| Crystal | Symmetry | Functional | Remark | Result | lab value |
|---|---|---|---|---|---|
| Al$_2$WO$_6$ (aluminum tungsten oxide) | P4$_2$/mnm | r²SCAN+U | - | average volume per atom 9.6 Å³/atom | - |
| BiCuInSe$_4$ (bismuth copper indium selenide) | P$\bar{3}$m1 | r²SCAN+rVV10 | - | density 6.25 g cm⁻³; energy above the convex hull of competing phases 66 meV atom⁻¹; atomisation energy per atom 3.27 eV/atom; D(E$_F$) 0.21 per eV per atom | - |
| CsS | Cm | DFT (r2SCAN) | - | average volume per atom 44.9 Å³/atom | CsS (Immm): volume 43.97 Å³/atom (diffraction) |
| Cu(OH)Br | I4/mmm | r²SCAN+rVV10 | the magnetic order is undecided | maximum local moment m$_{max}$ 0.46 μ_B; magnetization 0.18 T; magnitude of the spin polarization at the Fermi level 53 %; ferromagnetic stabilization energy relative to the lowest competing magnetic order 9 meV per magnetic atom | - |
| YNiHfN3 | Imm2 | DFT (r2SCAN) | - | formation energy -1.35 eV/atom | - |
| LaAsS | Pnma | hybrid DFT (HSE06) | - | calculated direct gap E$_g$^dir 0.62 eV | - |
| Ti7Mn8Ga | P4mm | DFT (r2SCAN) | - | formation energy -0.17 eV/atom | - |
| Ni2IrO5 | P-1 | r²SCAN+U | - | net magnetization 0.29 μB per atom | - |